Simulation summary

When K5Mn3O6 (I-42d) is calculated with PBE+U, the net magnetic moment μ is 1.00 μB/atom.
When delafossite ScCuO2 (R-3m) (at 4.5 GPa) is calculated with DFT-r2SCAN, the cell volume per atom is 12.4 Å³ per atom. Experimentally, ScCuO2 (R-3m) at ambient pressure has a volume of 12.75 Å³/atom (diffraction).